ZrSnTe (P4/nmm): calculated and measured properties

Lattice constant c
- calculated, LDA: 8.624 Å
- calculated, GGA-PBEsol: 8.68 Å
- calculated, PBE+D3(BJ): 8.684 Å
- calculated, GGA-PBE: 8.788 Å
- calculated, r²SCAN: 8.784 Å
- measured: 8.705 Å (single crystal, 296 K, single-crystal X-ray diffraction)

Lattice constant a
- calculated, PBE+D3(BJ): 4.05 Å
- calculated, GGA-PBE: 4.106 Å
- calculated, GGA-PBEsol: 4.045 Å
- calculated, LDA: 4.019 Å
- calculated, r²SCAN: 4.096 Å
- measured: 4.06 Å (single crystal, 296 K, single-crystal X-ray diffraction)
- measured: 4.061 Å (single crystal, 300 K, single-crystal X-ray diffraction)

Density
- calculated, HSEsol: 7.96 g/cm³
- calculated, r²SCAN: 7.61 g/cm³
- calculated, vdW-DF3-opt2: 7.72 g/cm³
- calculated, PBE+D3(BJ): 7.871 g/cm³
- calculated, r²SCAN+rVV10: 7.71 g/cm³
- calculated, rev-vdW-DF2: 7.68 g/cm³
- calculated, GGA-PBE: 7.565 g/cm³
- calculated, GGA-PBEsol: 7.892 g/cm³
- measured: 7.826 g/cm³ (tetragonal, calculated from X-ray cell)